DFT results

Ca2Si in Fm-3m, compare: structure by DFT-LDA -> volume in the local-density approximation 28.62 Å³/atom, LDA-calculated formation enthalpy ΔH_f at 0 K -0.491 eV atom⁻¹ [lab value: Ca2Si (Pnma): formation enthalpy = -168 kJ/mol (powder, 298 K, Knudsen effusion mass spectrometry and microbalance)]
FrLiMgI4 (francium lithium magnesium iodide) in I222, no. 23, compare: mixture by DFT-LDA -> volume in the local-density approximation 40.96 Å³/atom, LDA-calculated formation enthalpy ΔH_f at 0 K -1.214 eV atom⁻¹